Simulation summary

| Compound | Symmetry | Functional | Remark | Heat of formation [eV/atom] | measured |
|---|---|---|---|---|---|
| Ni1 Sn1 | Pnma | SevenNet-l3i5 (machine-learned potential) | doubtful: it relaxed to a cell whose proportions differ from the given one's by over 8% | -0.21 | Ni1 Sn1 (phase not stated): formation enthalpy -62.7 kJ/mol (298 K) |
| chalcopyrite CuInS₂ | - | GGA-PBEsol | - | -0.51 | formation enthalpy -222 kJ/mol (give or take 0.034, from 902 to 1,110 K, by Knudsen-cell mass spectrometry) |